Task: estimate the DFT-PBE result for 4H-CSi ((11-20) plane strained biaxially by -1%).
Answer: calculated minimum direct band gap 3.334 eV
As measured, unstrained CSi (3C, F-43m) has a smallest direct gap of 6.0 eV (298 K).

Task: estimate the DFT (r2SCAN) result for Cr2O8P2V (space group P21/c).
Answer: largest single-site spin moment (m_max) 3.720 μ_B

Q: What does DFT-PBEsol give for BaPbTi2O6 (space group Pmm2) (remark: doubtful)?
A: The CBM effective mass is 0.68 m₀.

Task: estimate the DFT-PBE result for TiVCrN3 (space group P3m1).
Answer: density of electronic states g(E) within roughly 0.2 eV on either side of the Fermi level 0.490 states/eV per atom, degree of spin polarisation around EF -1.46 % and largest single-site spin moment (m_max) 2.397 μ_B

Q: What does DFT-PBEsol give for shandite Ni3S2Sn2 (pressure: 15 GPa)?
A: The density of electronic states g(E) within roughly 0.2 eV on either side of the Fermi level is 0.449 states/eV per atom.

Task: estimate the DFT-PBE result for a free-standing 2D crystal of SSeW (biaxial strain ε∥ = +0.8%).
Answer: CBM effective mass 0.32 m₀

Q: What does DFT-PBEsol give for Cs2I6PbSn (space group P4/m)?
A: The calculated minimum direct band gap is 0.731 eV.
Experiment gives Cs2I6PbSn (alloy, Pnma) a band gap of 1.35 eV (film, optical absorption onset).

Q: What does LDA+U give for ordered Mg0.5Cd0.5O (space group P4mm) (in the unit cell of MgGeO2)?
A: The density of electronic states g(E) within roughly 0.2 eV on either side of the Fermi level is 0.250 states/eV per atom and the Fermi-surface average of vF is 3.481 10⁵ m/s.

Q: What does DFT-PBEsol give for Ca2CuFeO4 (space group P4/mmm) ((001) plane strained biaxially by +2.4%)?
A: The density of electronic states g(E) within roughly 0.2 eV on either side of the Fermi level is 0.411 states/eV per atom, the degree of spin polarisation around EF is -62.28 %, the largest single-site spin moment (m_max) is 2.963 μ_B, the strain energy per atom is 12.67 meV/atom and the avg. in-plane stress (+ = tension) is 7.875 GPa.

Q: What does SevenNet-l3i5 (machine-learned potential) give for TlSe-type TlInS2 (space group I4/mcm)?
A: The mean atomic volume is 27.1 Å³/atom.
When TlInS2 (P63/mmc) is measured, the volume is 23.63 Å³/atom (diffraction).

Q: What does DFT-PBE give for IrSi (space group P213)?
A: The a-axis lattice constant is 4.770 Å, the volumetric mass density is 13.49 g cm⁻³ and the mean nearest-neighbour (NN) spacing is 2.482 Å.
Experiment gives IrSi (MnP type, Pnma) a density of 13.067 g/cm³ (X-ray density).

Task: estimate the DFT-PBEsol result for HfO8TiZr2 (space group I-4) (uniaxial strain ε = +1% along [001]).
Answer: mean atomic volume 10.9 Å³/atom